First-principles data

* AgAlSe2 (silver aluminum selenide) in P-4m2, under biaxial strain of -1.5% in the (001) plane: WC theoretical band gap 0.72 eV; vs expt.: unstrained AgAlSe2 (I-42d): band gap 2.5 eV
* orthorhombic perovskite potassium niobate, under biaxial strain of -0.8% in the (010) plane: HSE06 theoretical band gap 3.45 eV
* Ag2CaGa3 in P6/mmm: LDA theoretical band gap 0.00 eV
* AlIn3N3P in P3m1: HISS theoretical band gap 0.28 eV
* Zn4InGaO7 in P63/mmc, +1.2% biaxial strain in the (0001) plane: PBEsol theoretical band gap 0.98 eV; vs expt.: Zn4InGaO7 (amorphous): optical gap 2.85 eV (298 K, nominal target composition, film Zn content differs, Tauc plot)
* Al4CdP4Te in R3m, -1% [11-20] uniaxial strain: HISS theoretical band gap 0.94 eV
* Sr4Te3 in R-3m, -1% [11-20] uniaxial strain: r2SCAN theoretical band gap 0.00 eV
* BrFOSn2 in Cmme, applied [010]–[001] shear of +1.8%: DSH theoretical band gap 2.94 eV
* Cu2InRh in P4/mmm: PBEsol theoretical band gap 0.00 eV
* Ti2PSe2 in C2/m: HSE06+D3(BJ) theoretical band gap 0.00 eV
* Pb3Hf2O7 in I4/mmm, on the lattice of Ba3Hf2O7: revTPSS theoretical band gap 2.03 eV
* H2K2S in C2/c: DD-RSH-CAM theoretical band gap 6.27 eV
* Ag3Bi2Ce in P-3m1: HISS theoretical band gap 0.00 eV
* solid hydrogen peroxide (HO), under biaxial strain of +0.8% in the (110) plane: rVV10 theoretical band gap 4.32 eV
* CsPbBr3 in R-3c: DD-RSH-CAM theoretical band gap 3.26 eV
* Cl2FRb in P4/mmm, +1% strain along [100], no Poisson relaxation: HSE06 theoretical band gap 4.16 eV